Computed values

| Compound | Space group | System | Method | Cell volume per atom [Å3/atom] | experiment |
|---|---|---|---|---|---|
| ZnMgO2 | Pmma, orthorhombic | -1% (100) biaxial strain | MACE-MPA-0+D3(BJ) (machine-learned potential) | 11.2 | - |
| SnSi4Ge5 | R3m, rhombohedral | -2% (0001) biaxial strain | MACE-MPA-0 (machine-learned potential) | 22.5 | - |
| Nb2LiO5 | Pnma, orthorhombic | - | GGA-PBEsol | 13.3 | - |
| Nb3ZrSi2Ge2 | Pmm2, orthorhombic | -1.6% (001) biaxial strain | GGA-PBEsol | 16.3 | - |
| Ru4Ge3C | R3, rhombohedral | uniaxial [0001] strain of +1% | optB88-vdW | 14.2 | - |
| Si2Ge | P6_3/mmc, hexagonal | - | GGA-PBE | 16.6 | - |
| AlSrGe | P-6m2, hexagonal | - | MACE-MPA-0 (machine-learned potential) | 25.6 | - |
| Hg2SeTe | P3m1, trigonal | - | revTPSS | 32.8 | - |
| cinnabar-type mercuric selenide | P3_221, trigonal | +1.5% (0001) biaxial strain | PET-MAD-S 1.6+D3(BJ) (machine-learned potential) | 27.2 | unstrained HgSe (F-43m): volume 28.15 Å³/atom (diffraction) |
| Ta2NbHf2C5 | Imm2, orthorhombic | - | r²SCAN | 11.6 | - |
| Ni2Pd | P6_3/mmc, hexagonal | under 5 GPa | PET-OMat-S (machine-learned potential) | 12.3 | - |
| TiTaSi2 | Cmmm, orthorhombic | - | RPBE | 15.7 | - |
| AlB5N3P3 | Amm2, orthorhombic | under 6 GPa | PBE+D3(BJ) | 10.7 | - |
| GaInN2 | Pmn2_1, orthorhombic | uniaxial [010] strain of -1% | MACE-MPA-0 (machine-learned potential) | 13.7 | - |
| cubic MoCaO3 | - | under 6 GPa | PET-OMAD-S (machine-learned potential) | 11.7 | MoCaO3 (Pnma) at ambient pressure: volume 11.84 Å³/atom (diffraction) |
| ZnCdH2F2 | Cmmm, orthorhombic | under 10 GPa | SevenNet-0 (machine-learned potential) | 10.8 | - |